First-principles data

HISS+SOC predicts that CuNi₂TeS₅ in Cm, #8 (remark: doubtful: it includes the strain energy of another functional's geometry) has a ΔH_mix relative to Ni₂CuTe₆ (C2/m) and Ni₂CuS₆ (C2/m) of 184.3 meV per atom.
BEEF-vdW predicts that half-Heusler SnPtSc has an atomic volume of 22 Å3/atom. In experiments on SnPtSc (P-62c), the volume is 19.13 Å³/atom (diffraction).